First-principles data

Ni3 O6 Te1 (R3), r2SCAN+U relaxed structure / G0W0@HSE06 / computed direct gap Eg^dir: 4.10 eV; vs observed: band gap 2.6 eV (single crystal, optical transmittance)
B11 Ba4 F1 O20 (Cmc2₁), with r2SCAN cell and atomic positions / r2SCAN0 / computed direct gap Eg^dir: 7.74 eV
B3 Na1 O5 (P2₁/c) / BLYP / computed direct gap Eg^dir: 5.19 eV
Bi2Hg3S2Cl8 (C2/m), on the r2SCAN+rVV10 structure / HSE06 with spin-orbit coupling / computed direct gap Eg^dir: 3.37 eV; vs observed: band gap 3.26 eV (optical measurement)
Cd4As2I3 (Pa-3) / r2SCANh / computed direct gap Eg^dir: 2.29 eV
half-Heusler YPtSb / r2SCAN0 / computed direct gap Eg^dir: 1.66 eV; vs observed: band gap 0.16 eV (high-temperature resistivity)
jeppeite (K₂Ti₆O₁₃) (C2/m), with r2SCAN cell and atomic positions / r2SCAN0 / computed direct gap Eg^dir: 5.62 eV; vs observed: band gap 3.5 eV (powder)
SeCl4 (C2/c) / RPBE (remark: it relaxed far from the starting structure) / computed direct gap Eg^dir: 3.13 eV
chalcopyrite CuInS2 (I-42d), on the r2SCAN structure / HLE17 / computed direct gap Eg^dir: 0.68 eV; vs observed: band gap 1.55 eV (bulk)
cubic Lu₂O₃ / r2SCANh / computed direct gap Eg^dir: 5.05 eV; vs observed: band gap 5.8 eV (cubic)
A-type Pr₂O₃, with r2SCAN cell and atomic positions / B3LYP (remark: 4f levels left out) / computed direct gap Eg^dir: 5.95 eV
Br2 Mn1 (P-3m1) / r2SCAN+rVV10 / computed direct gap Eg^dir: 3.08 eV; vs observed: Br2 Mn1 (P-3m1): band gap 4.4 eV (film, 1 layer, 1.7 K, scanning tunnelling spectroscopy)